{"compound": "AgBiS₂", "space_group": "No. 62", "method": "r2SCAN+D4", "volume [Å³ per atom]": 24.7, "observed": "AgBiS2 (P-3m1): volume 22.79 Å³/atom (diffraction)"}
{"compound": "NaWSbO₆", "space_group": "No. 7", "method": "r2SCAN", "volume [Å³ per atom]": 12.2}
{"compound": "Mn₂FePt", "space_group": "No. 123", "method": "PBE", "volume [Å³ per atom]": 13.1}
{"compound": "AgAuS", "space_group": "No. 91", "method": "r2SCAN", "volume [Å³ per atom]": 25.3}
{"compound": "CsPaS₃", "space_group": "No. 194", "method": "r2SCAN+rVV10", "volume [Å³ per atom]": 30.8}
{"compound": "AsF₃", "space_group": "No. 198", "method": "r2SCAN+D4", "volume [Å³ per atom]": 18.5}
{"compound": "Sr(ClO₂)₂", "space_group": "No. 68", "method": "r2SCAN", "volume [Å³ per atom]": 16.1, "observed": "volume 16.28 Å³/atom (293 K, diffraction)"}
{"compound": "Ba₄Mg", "space_group": "No. 139", "method": "r2SCAN", "volume [Å³ per atom]": 57.3}
{"compound": "trirutile-type LiNbMoO₆", "method": "r2SCAN", "volume [Å³ per atom]": 11.2}
{"compound": "La3Pt2Sn3", "space_group": "Cmcm", "method": "r2SCAN", "volume [Å³ per atom]": 26.4}
{"compound": "MnFeO₃", "space_group": "No. 2", "method": "r2SCAN+U", "volume [Å³ per atom]": 10.2}
{"compound": "Cs₂CuMnF₆", "space_group": "No. 139", "method": "r2SCAN+U", "volume [Å³ per atom]": 16.4}